Calculated properties

As measured, unstrained PbTe (rock salt, Fm-3m) has a highest zone-centre phonon of 18 cm⁻¹ (5 K, optical spectroscopy). Calculations on lead telluride (#194) (+1.2% biaxial strain in the (11-20) plane) with DFT-PBEsol (remark: without LO-TO splitting) yield a maximum zone-center phonon frequency (no LO-TO splitting) of 106 1/cm. With DFT-r2SCAN, we obtain for LiBaScP2 (#119) a cell volume per atom of 24 Å³/atom.